Calculated properties

Task: estimate the r2SCAN result for TlIn2GaO5 (P63/mmc, hexagonal).
Answer: bulk modulus 142 GPa

Q: What does HSE06 give for Mg15Zn4O19 (P63, hexagonal)?
A: The formation energy per atom is -2.46 eV atom⁻¹.

Task: estimate the r2SCAN result for Co4AlN5 (I-4, tetragonal).
Answer: formation energy per atom -0.11 eV atom⁻¹

Q: What does r2SCAN give for Hf2TiSn2C2 (R-3m, rhombohedral)?
A: The formation energy per atom is -0.66 eV atom⁻¹.

Task: estimate the r2SCAN result for Ti2WRu5B2 (P4/mbm, tetragonal).
Answer: V/N 12.8 A^3/atom

Task: estimate the r2SCAN result for Nd2NiGeO6 (P21/c, monoclinic) (remark: 4f moments left out).
Answer: net magnetic moment μ 0.00 μB/atom

Task: estimate the HSE06 result for Ba2Hf3O8 (C2/m, monoclinic).
Answer: computed Eg (direct) 5.77 eV

Task: estimate the HSE06 result for Sr4Pb4FeAl3V4O24 (P-43m).
Answer: formation energy per atom -2.34 eV atom⁻¹

Q: What does r2SCAN give for Cs4KTiWO3F9 (Pm, monoclinic)?
A: The shear elastic modulus is 13 GPa and the Young's modulus E is 33 GPa.

Task: estimate the r2SCAN+rVV10 result for CrV2W3O17 (P1).
Answer: V/N 12.7 A^3/atom

Task: estimate the HSE06 result for InTe2Se (P21/m, monoclinic).
Answer: computed bandgap 0.00 eV

Task: estimate the PBEsol result for Ta5Tl2Te2 (I4/mmm, tetragonal).
Answer: crystal density 13.03 g/cm^3 and DOS at the Fermi level 0.74 per eV per atom

Q: What does r2SCAN give for Ca6Cu22In (Fm-3m)?
A: The crystal density is 6.35 g/cm^3, the energy above the convex hull of competing phases is 38 meV atom⁻¹, the cohesion energy is 3.58 eV atom⁻¹ and the DOS at the Fermi level is 0.30 per eV per atom.

Q: What does HSEsol give for Li2CdGeO4 (Pmn21, orthorhombic)?
A: The net magnetic moment μ is 0.00 μB/atom.

Q: What does HSE06+D3 give for Sr2SnS3 (P-3m1)?
A: The computed Eg (direct) is 2.23 eV, the computed band gap with SOC is 2.19 eV, the crystal density is 4.23 g/cm^3 and the energy above the convex hull of competing phases is 69 meV atom⁻¹.

Task: estimate the r2SCAN+rVV10 result for the (100) surface of Ba2AuO3 (Cmcm).
Answer: ionization potential 2.97 eV

Q: What does HSE06 give for CsCdAs (P63/mmc, hexagonal)?
A: The computed bandgap is 0.47 eV.

Q: What does r2SCAN give for Pd4Cu5Zn (R3m)?
A: The bulk modulus is 168 GPa.

Q: What does r2SCAN+rVV10 give for CsRbPdGe2 (Pmma, orthorhombic)?
A: The V/N is 33.3 A^3/atom.

Q: What does r2SCAN+rVV10 give for the (01-13) Li7MgBi surface (P3m1, trigonal)?
A: The surface energy per unit area is 0.67 J m⁻².

Q: What does r2SCAN give for the (001) Fe5Al2Ge surface (P4/nmm, tetragonal)?
A: The surface energy per unit area is 1.26 J m⁻².

Q: What does r2SCAN give for LiGaSi2O6 clinopyroxene (C2/c, monoclinic)?
A: The bulk modulus is 130 GPa.

Task: estimate the r2SCAN+rVV10 result for Fe2TeO6 (P321).
Answer: V/N 10.6 A^3/atom
When Fe2TeO6 (P42/mnm) is measured, the volume is 10.69 Å³/atom (diffraction).

Task: estimate the r2SCAN+rVV10 result for Pb3CdS4 (C2/m, monoclinic).
Answer: shear elastic modulus 27 GPa and Young's modulus E 71 GPa

Q: What does r2SCAN give for the (110) surface of TaNbWOs (F-43m)?
A: The vacuum work function is 4.71 eV.

Task: estimate the r2SCAN+rVV10 result for Mg2Sn3Se8 (P213, cubic).
Answer: formation energy per atom -0.72 eV atom⁻¹

Q: What does r2SCAN give for the (100) surface of CaFeO3 (P21/c)?
A: The surface energy per unit area is 1.05 J m⁻².

Task: estimate the r2SCAN result for LiFeIr3Al (Amm2, orthorhombic).
Answer: shear elastic modulus 120 GPa and Young's modulus E 303 GPa

Task: estimate the r2SCAN result for RaO (P63/mmc).
Answer: bulk modulus 54 GPa

Q: What does r2SCAN give for BiHfTaO6 (Pna21, orthorhombic)?
A: The crystal density is 9.29 g/cm^3, the energy above the convex hull of competing phases is 32 meV atom⁻¹ and the cohesion energy is 6.58 eV atom⁻¹.

Task: estimate the r2SCAN result for Ni23B6 (Fm-3m).
Answer: net magnetic moment μ 0.00 μB/atom

Task: estimate the r2SCAN result for Hf6Cd4Tl2N3 (C2/m).
Answer: formation energy per atom -0.79 eV atom⁻¹